{"compound": "Cs2PbCdCl6", "space_group": "P4/mmm", "system": "under biaxial strain of +1% in the (001) plane", "method": "WC", "mean electron effective mass [m_e]": 0.36}
{"compound": "WSe3", "space_group": "P4/ncc", "system": "under biaxial strain of -0.5% in the (001) plane", "method": "optB88-vdW", "mean electron effective mass [m_e]": 0.38}
{"compound": "ZrSn3Se8", "space_group": "P-3m1", "system": "under biaxial strain of +0.75% in the (0001) plane", "method": "r²SCAN", "theoretical smallest direct gap [eV]": 1.010}
{"compound": "CuPt-ordered In0.5Ga0.5Sb", "system": "under biaxial strain of -2.4% in the (0001) plane", "method": "GGA-PBE", "strain normal to the (0001) plane [%]": 1.245}
{"compound": "NbMoCo4", "space_group": "F-43m", "system": "+2% uniaxial strain along [111]", "method": "PW91", "density of states within about 0.2 eV of the Fermi level [states/eV per atom]": 1.782}
{"compound": "Ga2Al2As3Bi", "space_group": "Pm", "system": "uniaxial strain ε = -0.5% along [100]", "method": "PBE+D3(BJ)", "theoretical band gap [eV]": 0.00}
{"compound": "GeTe", "space_group": "Ibam", "method": "rVV10", "energy relative to the rocksalt structure [meV/atom]": 159.1}
{"compound": "TaNbCN", "space_group": "P3m1", "system": "+1.5% uniaxial strain along [0001]", "method": "DFT-LDA", "density of states within about 0.2 eV of the Fermi level [states/eV per atom]": 0.584, "mean Fermi velocity [10⁵ m/s]": 3.788}
{"compound": "Ti2PtNiSi2", "space_group": "Pmn21", "method": "GGA-PBEsol", "formation energy [eV/atom]": -0.99}
{"compound": "ordered LaGa0.5Al0.5O3", "space_group": "P4/mbm", "method": "PBE+D3(BJ)", "mean electron effective mass [m_e]": 0.60}
{"compound": "ZrSnSe2Te2", "system": "free-standing 2D crystal", "method": "r²SCAN", "density of states within about 0.2 eV of the Fermi level [states/eV per atom]": 0.260}
{"compound": "PbSn", "space_group": "I-4m2", "method": "r²SCAN", "density of states within about 0.2 eV of the Fermi level [states/eV per atom]": 0.512, "mean Fermi velocity [10⁵ m/s]": 12.76}
{"compound": "CdSn3S2Se2", "space_group": "R-3m", "system": "under biaxial strain of +1% in the (0001) plane", "method": "GGA-PBEsol", "theoretical band gap [eV]": 0.00}
{"compound": "Al4P3As", "space_group": "R-3m", "method": "GGA-PBEsol", "formation energy [eV/atom]": -0.34}
{"compound": "HfSe2", "space_group": "Fm-3m", "method": "DFT-LDA", "volume [Å³/atom]": 22.1}
{"compound": "Sr2GaVO6", "space_group": "P4/mmm", "method": "PET-OMat-S (machine-learned potential)", "bulk modulus [GPa]": 149}
{"compound": "Pt4AuCuSn2", "space_group": "Amm2", "method": "WC", "density of states within about 0.2 eV of the Fermi level [states/eV per atom]": 0.361}
{"compound": "cuprite-type Ag2O", "system": "uniaxial strain ε = +0.75% along [110]", "experiment": "unstrained Ag2O (Pn-3m): density = 7.1 g/cm³ (293 to 298 K)", "method": "GGA-PBEsol", "density [g/cm³]": 7.398, "mean distance to the nearest neighbour [Å]": 2.036, "shortest distance from O to its first shell of neighbours [Å]": 2.036, "longest distance from O to its first shell of neighbours [Å]": 2.037, "mean transverse strain [%]": -0.385}
{"compound": "KLaHf2O6", "space_group": "Amm2", "system": "at 8 GPa, starting from the Amm2 structure", "method": "PET-OMAD-S (machine-learned potential)", "volume [Å³/atom]": 13.2}
{"compound": "CsCl-type NiMn", "method": "r²SCAN", "density of states within about 0.2 eV of the Fermi level [states/eV per atom]": 0.490, "mean Fermi velocity [10⁵ m/s]": 4.808, "spin polarisation near the Fermi level [%]": -38.65, "largest spin moment on one atom [μB]": 3.841}
{"compound": "SnGeSi6", "space_group": "R3m", "system": "at 3 GPa", "method": "GFN1-xTB (tight binding)", "lowest optical phonon at the zone centre (negative if imaginary) [cm⁻¹]": 45.86}
{"compound": "PbSi7C4", "space_group": "P3m1", "method": "rev-vdW-DF2", "formation energy [eV/atom]": 0.14}
{"compound": "Sc2YInN4", "space_group": "Pmm2", "method": "GGA-PBEsol", "remark": "doubtful", "mean electronic relative permittivity": 10.81, "long-wavelength refractive index (mean over directions)": 3.288}
{"compound": "stishovite (SiO2)", "space_group": "P42/mnm", "experiment": "shear modulus = 220 GPa (ultrasonic sound velocities), Young's modulus = 531 GPa (ultrasonic sound velocities), C11 = 453 GPa (stishovite (rutile structure), 298 K), C12 = 211 GPa (stishovite (rutile structure), 298 K), C13 = 203 GPa (stishovite (rutile structure), 298 K), C33 = 776 GPa (stishovite (rutile structure), 298 K)", "method": "PET-OMAD-S (machine-learned potential)", "shear modulus (Hill average) [GPa]": 203.4, "Young's modulus (Hill average) [GPa]": 491.7, "elastic constant C11 [GPa]": 401.3, "elastic constant C12 [GPa]": 190.9, "elastic constant C13 [GPa]": 179.9, "elastic constant C33 [GPa]": 687.0}